Hf3SSe3Te2 in No. 8; HSE06 hybrid DFT (remark: doubtful); theoretical band gap: 0.3 eV
Sc4Rh3Cu in P4/mmm; GGA-PBEsol; E_f: -0.8 eV per atom
Hf2MoSe4Te2 in P-6m2; r2SCAN+rVV10; theoretical band gap: 0.0 eV
Ac2HfN2Se2 in No. 139, at the lattice parameters of Ac2HfN2S2; revPBE0; onset energy of strong light absorption (abs. coeff. 10/μm): 3.774 eV; R at 589 nm: 21.60 %; real part of the complex refractive index at 589 nm: 2.737; extinction coefficient κ (λ = 589 nm): 0.000; real part of the complex refractive index at 193 nm: 3.088; extinction coefficient κ (λ = 193 nm): 1.379
wurtzite zinc sulfide, biaxial ε∥ = +3%, (11-20) plane; GGA-PBEsol; hole effective mass (harmonic mean over directions): 0.418 m_0; strain-induced change in total energy: 14.17 meV/atom; ⟨σ∥⟩ (tension positive): 4.139 GPa [experiment: unstrained ZnS (P63mc): hole mass = 1.4 m_e (along c, top)]
VSnPtSe6 in P3m1; SevenNet-0 (machine-learned potential) (remark: doubtful: it includes the strain energy of another functional's geometry); E_f: -0.4 eV per atom
C4Cl3CoO4Si in No. 146; r2SCAN+D3(BJ); V/N: 19 Å^3/atom
ZrVCu2Ge4 in No. 99; PBEsol+DMFT; maximum PM-phase persistent d-shell moment: 0.240 μ_B; maximum instantaneous local moment of a d shell: 1.916 μ_B; m*/m_band: 1.180